Computed values

formula  space group  system  expt.  theory  ionization energy [eV]
alpha-lithium metaaluminate  -  (112̄0) surface plane, 4.2 Å thick  -  HSE06@PBE  6.59
GaAl₂As₃  -  (100)-cut slab, ≈8-Å-thick layer, film plane {110} in the underlying cubic frame, outermost As exchanged for P  -  revPBE  5.37
rhombohedral Ga₂Al₃As₄Sb  R3m  (112̄0) surface plane, 8.2 Å thick  -  PBEsol  5.06
tetragonal Ga₃AsSb₂  I4̄m2  (100) surface plane, 8.5 Å thick  -  PBEsol  4.57
Mg2PCl  P-6m2  (11-20) surface, 4.5 Å film  -  PBEsol  5.29
1T-tin(IV) selenide  -  ultrathin sheet, 1L  -  HSEsol  6.54
rhombohedral YInP₂  R3̄m  (112̄0) surface plane, 8.0 Å thick  -  PBE  4.22
NiO8Cl2  R-3  sheet, 2 layers  -  rev-vdW-DF2  8.12
alpha-cristobalite silicon dioxide  -  (001) surface plane, 8.8 Å thick  SiO2 (amorphous): ionisation energy 9.4 eV  rev-vdW-DF2  8.26
monoclinic sodium aurate  C2/m  (100) surface plane, 8.9 Å thick  -  PBE  5.51
hexagonal KCaCO₃F  P6̄m2  (112̄0) surface plane, 10.3 Å thick  -  PBE  5.69
monoclinic HfSn₂SSe₅  Cm  ultrathin sheet, 1L  -  rev-vdW-DF2  6.07
monoclinic Ge₂SiP₃  Cm  ultrathin sheet, 2L  -  HSE06@PBE  5.25
MgZnSSe  P3m1  (11-20) surface, 10.0 Å film  -  WC  6.04
InP  -  (110) film, about 8 Å thick, with N for the outermost P  -  PBEsol  4.87
hexagonal cadmium selenide  -  (101̄0) surface plane, 11.2 Å thick  CdSe (wurtzite, P63mc): ionisation energy 6.62 eV (photothreshold)  HSE06@PBE  6.20
lead(II) selenide  -  (001)-cut slab, ~9 Å thick, outermost Pb replaced by Sr  -  HSE06  4.48
BeGePAs  R3m  (11-20) surface, 9.4 Å film  -  BLYP  4.77
tetragonal CsKF₂  P4/mmm  (110) surface plane, 5.8 Å thick  -  HSE06@PBE  6.86
As2S3  -  sheet  -  PBEsol  5.75
YNbO4  P21  (100) surface, 15.3 Å film  -  optB86b-vdW  6.96
cubic tin(IV) sulfide  Fd3̄m  (001) surface plane, 7.9 Å thick  SnS2 (2H polytype, hexagonal layered, P-3m1): ionisation energy 6.44 eV (single crystal, (001) face, 300 K, XPS valence band and secondary electron cut-off)  PBE  6.00
Pb4SnSe5  I4/mmm  (100) surface, 8.6 Å film  -  r2SCAN+rVV10  4.59
Ga3AlIn2N6  P31m  (10-10) surface, 9.9 Å film  -  PBE+D3(BJ)  5.41